DFT results

When dysprosium sesquisulfide (Pnma, no. 62) is calculated with MS2, the unit cell dimension a is 7.251 angstrom, the b lattice parameter is 3.853 angstrom and the unit-cell edge length c is 15.117 angstrom. Experimentally, it has a = 10.609, b = 3.864, c = 10.429 Å (diffraction, on the paper's own axes). We ran DFT-HSE06 on monoclinic lanthanum dititanate and found that its unit cell dimension a is 7.737 angstrom, its b lattice parameter is 5.552 angstrom, its unit-cell edge length c is 13.111 angstrom and its lattice parameter β is 98.50 °. In experiments on La2Ti2O7 (P21), a = 7.81, b = 5.55, c = 13.02 Å (X-ray diffraction, on the paper's own axes). When InF3 (R-3c) is calculated with DFT-r2SCAN, the unit cell dimension a is 5.294 angstrom and the unit-cell edge length c is 14.604 angstrom. In experiments on it, a = 5.41, c = 14.377 Å (diffraction). We ran BEEF-vdW on CsLu7S11 (Cmce) and found that its unit cell dimension a is 15.451 angstrom, its b lattice parameter is 13.492 angstrom and its unit-cell edge length c is 18.968 angstrom. As measured, it has a = 15.228, b = 13.357, c = 18.777 Å (293 K, diffraction, on the paper's own axes). When CdI2-type germanium(II) iodide is calculated with LAK, the unit cell dimension a is 4.370 angstrom and the unit-cell edge length c is 7.063 angstrom. Experiment gives GeI2 (P-3m1) a = 4.249, c = 6.833 Å (hexagonal, single crystal). We ran optB88-vdW on tetragonal iron hemiboride (I4/mcm, no. 140) and found that its unit cell dimension a is 5.045 angstrom and its unit-cell edge length c is 4.236 angstrom. In experiments on it, a = 5.109, c = 4.249 Å. When calcium metagermanate perovskite (Pnma, no. 62) is calculated with DFT-r2SCAN, the unit cell dimension a is 5.293 angstrom, the b lattice parameter is 7.455 angstrom and the unit-cell edge length c is 5.266 angstrom. As measured, CaGeO3 (Pnma) has a = 5.27 Å (single crystal, 295 K, single-crystal XRD, on the paper's own axes). We ran AM05 on lithium metagallate (Pna21, no. 33) and found that its unit cell dimension a is 5.417 angstrom, its b lattice parameter is 6.402 angstrom and its unit-cell edge length c is 5.042 angstrom. In the lab, it shows a = 5.406, b = 6.38, c = 5.013 Å (beta, orthorhombic, Pna2_1 setting, X-ray powder diffraction, on the paper's own axes). We ran r2SCAN-L on C15 MgCu2 and found that its unit cell dimension a is 6.990 angstrom. Measurements on it find a = 7.05 Å (cubic Laves, MgCu2 type). We ran DFT-PBEsol on Ag2In2GeSe6 (Cc, no. 9) and found that its unit cell dimension a is 12.650 angstrom, its b lattice parameter is 7.500 angstrom, its unit-cell edge length c is 12.609 angstrom and its lattice parameter β is 109.97 °. In the lab, it shows a = 12.692, b = 7.492, c = 12.644 Å (on the paper's own axes). We ran rev-vdW-DF2 on C15 HfV2 and found that its unit cell dimension a is 7.255 angstrom. As measured, HfV2 (Fd-3m) has a = 7.37 Å (C15 (MgCu2 type), X-ray diffraction). When indium trihydroxide (R-3, no. 148) is calculated with optB86b-vdW, the unit cell dimension a is 11.335 angstrom and the unit-cell edge length c is 6.865 angstrom. We ran r2SCAN+D4 on strontium metatantalate (Pnma, no. 62) and found that its unit cell dimension a is 11.021 angstrom, its b lattice parameter is 7.624 angstrom and its unit-cell edge length c is 5.612 angstrom. Measurements on SrTa2O6 (Pnma) find a = 11.013, b = 7.632, c = 5.621 Å (diffraction, on the paper's own axes). We ran HSE06+D3 on γ'-Bi2MoO6 (remark: D3 may have made this false) and found that its unit cell dimension a is 17.105 angstrom, its b lattice parameter is 22.308 angstrom, its unit-cell edge length c is 5.544 angstrom and its lattice parameter β is 90.43 °. We ran LAK on rock salt yttrium monoantimonide and found that its unit cell dimension a is 6.304 angstrom. Experimentally, it has a = 6.165 Å (NaCl type). When cubic Laves phase YFe2 is calculated with r2SCAN+D4, the unit cell dimension a is 7.337 angstrom. When it is measured, a = 7.357 Å (C15 cubic Laves phase, 300 K, powder XRD). When spinel cadmium dichromium tetraoxide (Fd-3m, no. 227) is calculated with DFT (LDA), the unit cell dimension a is 8.455 angstrom. When CdCr2O4 (Fd-3m) is measured, a = 8.589 Å (cubic spinel, single crystal, 10 K, x-ray diffraction). When hcp Tc (P63/mmc) is calculated with rVV10, the unit cell dimension a is 2.775 angstrom and the unit-cell edge length c is 4.447 angstrom. In experiments on it, a = 2.74, c = 4.398 Å (hcp, 298 K). When In2BP3O12 (P63/m, no. 176) is calculated with BEEF-vdW, the unit cell dimension a is 8.294 angstrom and the unit-cell edge length c is 7.914 angstrom. In experiments on it, a = 8.17, c = 7.737 Å (293 K, diffraction). When francisite (BiCu3O2(SeO3)2Cl) is calculated with r2SCAN0, the unit cell dimension a is 6.310 angstrom, the b lattice parameter is 9.607 angstrom and the unit-cell edge length c is 7.266 angstrom. Experiment gives it a = 6.354, b = 9.63, c = 7.22 Å (diffraction, on the paper's own axes). We ran DFT-r2SCAN on Mg2Cu (Fddd) and found that its unit cell dimension a is 5.219 angstrom, its b lattice parameter is 8.943 angstrom and its unit-cell edge length c is 18.151 angstrom. Measurements on it find a = 9.07 Å (oF48, on the paper's own axes). We ran BEEF-vdW on brownmillerite dicalcium ferrite and found that its unit cell dimension a is 5.518 angstrom, its b lattice parameter is 14.902 angstrom and its unit-cell edge length c is 5.613 angstrom. Experiment gives Ca2Fe2O5 (Pnma) a = 5.39, b = 14.68, c = 5.64 Å (diffraction, on the paper's own axes). We ran optB88-vdW on minium (trilead tetraoxide) and found that its unit cell dimension a is 8.921 angstrom and its unit-cell edge length c is 6.740 angstrom. In experiments on Pb3O4 (P42/mbc), a = 8.815, c = 6.565 Å (minium, 298 K, X-ray diffraction). We ran B3LYP on matlockite-type SrClF (P4/nmm) and found that its unit cell dimension a is 4.181 angstrom and its unit-cell edge length c is 7.092 angstrom. Experimentally, it has a = 4.11 Å (E0_1 type). We ran BLYP on cobalt disulphide (Pa-3, no. 205) and found that its unit cell dimension a is 5.661 angstrom. In the lab, it shows a = 5.536 Å (pyrite). When tetragonal titanium dodecaberyllide is calculated with revTPSS, the unit cell dimension a is 7.314 angstrom and the unit-cell edge length c is 4.130 angstrom. Experimentally, TiBe12 (I4/mmm) has a = 7.35, c = 4.19 Å (powder diffraction). When LaAgSb2 (P4/nmm, no. 129) is calculated with optB88-vdW, the unit cell dimension a is 4.439 angstrom and the unit-cell edge length c is 10.912 angstrom. Experiment gives it a = 4.391, c = 10.848 Å (tetragonal ZrCuSi2-type, powder XRD). When lanthanum iron oxide perovskite (Pnma, no. 62) is calculated with vdW-DF2, the unit cell dimension a is 5.770 angstrom, the b lattice parameter is 8.033 angstrom and the unit-cell edge length c is 5.663 angstrom. In the lab, LaFeO3 (Pnma) shows a = 3.92 Å (perovskite, on the paper's own axes). When manganese selenophosphate (R-3, no. 148) is calculated with revPBE+D3 (remark: D3 may have made this false), the unit cell dimension a is 6.243 angstrom and the unit-cell edge length c is 18.887 angstrom. Experimentally, it has a = 6.38, c = 20.023 Å (295 K, powder X-ray diffraction). We ran revPBE+D3 on Li2Pd3B (P4332, no. 212) and found that its unit cell dimension a is 6.668 angstrom. In the lab, it shows a = 6.753 Å (filled β-Mn type). We ran vdW-DF3-opt2 on AuCu3-type TmIn3 and found that its unit cell dimension a is 4.571 angstrom. In the lab, it shows a = 4.561 Å (ordered Cu3Au type). When stolzite (lead tungsten oxide) is calculated with LAK, the unit cell dimension a is 5.540 angstrom and the unit-cell edge length c is 12.212 angstrom. Experiment gives it a = 5.463, c = 12.055 Å (stolzite).